formula & symmetry & system & functional & remark & result & experiment \\
\hline
cubic Ca$_2$AgIn & Fm-3m, no. 225 & (110) slab, 10.5 Å thick layer & DFT (PBEsol) & - & mean nearest-neighbour distance 3.061 Å; film thickness measured between the outermost atomic centers 8.239 Å; minimum atomic pair distance r$_{min}$ 2.981 Å & - \\
Ir3Si7 & Im-3m & neutral Ir vacancy, 40-atom cell, Ir-rich & HSE06 hybrid DFT & doubtful: it includes the strain energy of another functional's geometry & defect formation energy 6.07 eV & - \\
tetragonal WGe$_2$ & I4/mmm, no. 139 & Ge-site Ag (AgGe), 1 in every 18 substituted & DFT (PBEsol) & - & ΔE$_{sub}$ 1.53 eV & - \\
cubic V$_6$RhGa & Pm-3, no. 200 & Rh-site Au (Au$_{\mathrm{Rh}}$), 1 in every 4 substituted & DFT-LDA & - & mean density of states in a window of roughly ±0.4 eV centred on E$_F$ 1.208 states/eV per atom & - \\
tetragonal MgAgCu & P4/nmm, no. 129 & Cu-site Au (AuCu), 1 in every 8 substituted & r2SCAN meta-GGA & - & mean density of states in a window of roughly ±0.4 eV centred on E$_F$ 0.286 states/eV per atom & - \\
monoclinic RbAuCl$_4$ & C2/c, no. 15 & - & HSE06 hybrid DFT & - & calculated widest gap in the density of states around E$_F$ 3.372 eV; calculated HOMO-LUMO energy gap ΔE$_{HL}$ 3.372 eV & optical gap = 2.37 eV (layered ABX4 type, monoclinic, powder absorption spectroscopy) \\
Mg3HfNi8 & Cm & neutral Ni vacancy (site 1 of 4), 36-atom cell, from the pure elements & HSE06 hybrid DFT & doubtful: it includes the strain energy of another functional's geometry & defect formation energy 1.41 eV & - \\
tetragonal BeCdSn$_2$As$_4$ & I-4, no. 82 & (100) slab, 11.6 Å thick layer & HSE06 hybrid DFT & - & E$_{surf}$ 0.74 J/m2 & - \\
Sr2MnGaO5 & Ima2 & neutral Cu interstitial, 36-atom cell & HISS & - & cell spin magnetic moment 17 μ_B; maximum local spin moment 3.817 μ_B & - \\
triclinic ZnMnSiO$_5$ & P-1, no. 2 & Mn-site Ta (TaMn) (site 1 of 2), 1 in every 4 substituted & DFT (PBEsol) & not the ground state & cell spin magnetic moment 10 μ_B; maximum local spin moment 2.908 μ_B & - \\
tetragonal Sr$_2$CrTaO$_6$ & I4/m, no. 87 & Sr-site Na (NaSr), 1 in every 8 substituted & r2SCAN meta-GGA & not the ground state & cell spin magnetic moment 11 μ_B; maximum local spin moment 2.332 μ_B & - \\
BaLaAu4 & I-4m2 & - & r2SCAN meta-GGA & - & length of lattice vector a 4.258 Å; lattice constant c 17.83 Å; density 10.93 g/cm³; mean nearest-neighbour distance 2.916 Å; minimum atomic pair distance r$_{min}$ 2.711 Å & - \\
trigonal SrMgZn & P31m, no. 157 & neutral Mg vacancy (VMg), calculated in a cell of 27 atoms & DFT (PBEsol) & - & mean density of states in a window of roughly ±0.4 eV centred on E$_F$ 0.780 states/eV per atom & - \\
monoclinic LaNi$_6$Cu$_6$ & C2/m, no. 12 & neutral Ni vacancy (VNi) (10-fold site), calculated in a cell of 26 atoms & DFT-LDA & - & mean density of states in a window of roughly ±0.4 eV centred on E$_F$ 0.813 states/eV per atom & - \\
YZrN2 & P4/mmm & In substituting for Y, 1 in 8 & SCAN+rVV10 & - & mean density of states in a window of roughly ±0.4 eV centred on E$_F$ 0.215 states/eV per atom & - \\
tetragonal RbMgAgTe$_2$ & I-4m2, no. 119 & (100) slab, 13.4 Å thick layer & SOGGA & - & EA 2.83 eV & - \\
Fe2Pd9Ni & P4/mmm & - & r2SCAN meta-GGA & - & mean density of states in a window of roughly ±0.4 eV centred on E$_F$ 0.822 states/eV per atom; spin polarisation of the electronic states near the Fermi level -47.07 %; maximum local spin moment 3.554 μ_B & - \\
hexagonal Y$_2$AuCuSi$_2$ & P-6m2, no. 187 & (11-20) slab, 6.3 Å thick layer & HSE06 hybrid DFT & - & calculated electronic band gap 0.00 eV & - \\
hexagonal Zr$_6$RuSi$_2$ & P-62m, no. 189 & - & BLYP & - & volume 20.6 Å3/atom & - \\
HfAuCu4 & F-43m & - & optB88-vdW & - & mean density of states in a window of roughly ±0.4 eV centred on E$_F$ 0.427 states/eV per atom & - \\
monoclinic Pb$_2$Zr$_3$O$_8$ & C2/m, no. 12 & - & DFT (PBEsol) & - & relative permittivity ε$_r$ (electronic contribution, averaged over directions) 5.023; long-wavelength index of refraction (isotropic average) 2.241 & - \\
orthorhombic SrPd$_5$Bi$_2$ & Immm, no. 71 & (001) slab, 11.5 Å thick layer & optB86b-vdW & - & work function 4.42 eV & - \\
rhombohedral Mg$_2$YPd$_4$Al & R-3m, no. 166 & (10-10) slab, 6.5 Å thick layer & DFT (PBEsol) & - & work function 3.63 eV & - \\
trigonal Ti$_3$Pt$_2$NiSi$_3$ & P3m1, no. 156 & (11-20) slab, 4.1 Å thick layer & r2SCAN meta-GGA & - & mean nearest-neighbour distance 2.360 Å; film thickness measured between the outermost atomic centers 2.114 Å; minimum atomic pair distance r$_{min}$ 2.252 Å & - \\